Calculations on cubic Ag₄SnBi in F-43m with r2SCAN+SOC yield a formation energy of 0.13 eV/atom.
Calculations on monoclinic Sn₄H₈N₂S₂ in C2/c with rVV10 yield a hole mass (harmonic mean over directions) of 2.123 m_e, a shear modulus (Hill average) of 6.39 GPa, a Young's modulus (Hill average) of 16.39 GPa and a Poisson's ratio (Hill average) of 0.282.
With rev-vdW-DF2, we obtain for trigonal Hf₂SnS₄Te₂ in P3m1 (-1.6% (0001) biaxial strain) a density of states within about 0.2 eV of the Fermi level of 0.361 states/eV per atom, an energy relative to the unstrained cell of 5.108 meV/atom and a mean in-plane stress, positive in tension of -1.674 GPa.
With GGA-PBEsol, we obtain for Sn5Si4C3 in Pm a volume of 20.1 Å³/atom.
With PBEsol+DMFT, we obtain for tetragonal BaSrCaFeO₆ in P4₂/mmc a largest lasting moment of a d shell in the paramagnet of 2.662 μB and a largest instantaneous moment of a d shell of 2.963 μB.
With PET-OMat-S (machine-learned potential), we obtain for rhombohedral BiCsSe₂ in R-3m a formation energy of -0.77 eV/atom.
Calculations on AlFeO3 in R-3c with r²SCAN yield a formation energy of -2.21 eV/atom.
Calculations on orthorhombic BiNbO₄ in Cmc2₁ (+1% strain applied along the [010] axis) with HSE06 yield a theoretical smallest direct gap of 3.930 eV. Experimentally, BiNbO4 (P-1) has an optical gap of 3.36 eV (at an unstated temperature, by diffuse reflectance, on a polycrystal).
With r²SCAN, we obtain for monoclinic MnFe in C2/m (remark: doubtful: a missing or small moment may come from starting with too little spin, or none) a formation energy of 0.54 eV/atom.
Calculations on tetragonal Mo₈Cr in I4/mmm (+2% (001) biaxial strain) with LDA yield a theoretical band gap of 0.00 eV.
With SevenNet-0 (machine-learned potential), we obtain for cubic Ba₂RuZnO₆ in Fm-3m (remark: not the ground state) a volume of 13.7 Å³/atom.
With PBEsol+SOC, we obtain for Fe2Te3 in R-3 (remark: doubtful: the average over energy may be far from the value at the Fermi level itself, and can even change the other way) a density of states within about 0.2 eV of the Fermi level of 0.909 states/eV per atom.
Calculations on monoclinic Mn₃FePd₄ in P2/m (+1% (001) biaxial strain) with GGA-PBEsol yield a lattice constant a of 4.545 Å, a lattice constant b of 2.872 Å, a lattice constant c of 8.917 Å, a density of 9.427 g/cm³, a mean distance to the nearest neighbour of 2.649 Å and a shortest distance from Pd to its first shell of neighbours of 2.635 Å.
Calculations on orthorhombic Zr₂Cr₂CN₃ in Imm2 (moments aligned ferromagnetically) with HSE06 yield a largest spin moment on one atom of 1.690 μB.
Calculations on hexagonal YPt₂Pb in P6₃/mmc with r²SCAN yield a density of 13.51 g/cm³, a mean distance to the nearest neighbour of 2.865 Å, a lattice constant a of 4.639 Å, a lattice constant c of 9.048 Å and a mean distance from the Pb site to its 6 nearest neighbours of 2.811 Å.
Calculations on tetragonal CoNi₁₂Cu₃ in P4/mmm with LDA (remark: doubtful: it includes the strain energy of another functional's geometry) yield a formation energy of 0.04 eV/atom.
Calculations on rhombohedral Ga₂SnI₆ in R3 with r²SCAN (remark: doubtful: it includes the strain energy of another functional's geometry) yield a formation energy of -0.72 eV/atom.
With HSE06, we obtain for tetragonal Ag₂Li₂TiS₄ in I-42m an onset of strong absorption (10 per μm) of 3.360 eV, a reflectance at 589 nm of 17.15 %, a refractive index at 589 nm of 2.414, an extinction coefficient at 589 nm of 0.000, a refractive index at 193 nm of 1.430 and an extinction coefficient at 193 nm of 0.945.
With HSE06+D3(BJ), we obtain for C6H10N2O4 in Ibam (at 3 GPa) a theoretical band gap of 2.30 eV.
Calculations on tetragonal MnRh₅Ag₂ in I4/mmm (fixed MnRh₅Cu₂ cell) with r²SCAN yield a density of states within about 0.2 eV of the Fermi level of 0.889 states/eV per atom, a spin polarisation near the Fermi level of 35.72 % and a largest spin moment on one atom of 3.287 μB.
With HSE06, we obtain for L12-ordered CoPt₃ a volume of 14.6 Å³/atom. Experiment gives CoPt3 (Pm-3m) a volume of 14.06 Å³/atom (diffraction).
With SOGGA, we obtain for monoclinic Li₂MnZrSe₄ in P2/m (collinear AFM, moments changing sign from one (100) plane to the next) a density of states within about 0.4 eV of the Fermi level of 0.205 states/eV per atom and a largest spin moment on one atom of 4.212 μB.
Calculations on trigonal In₃AsSb₂ in P-3m1 with OFR2 yield a density of states within about 0.4 eV of the Fermi level of 0.532 states/eV per atom.
With HLE16, we obtain for monoclinic GaBr₂I in C2/m a theoretical band gap of 3.05 eV.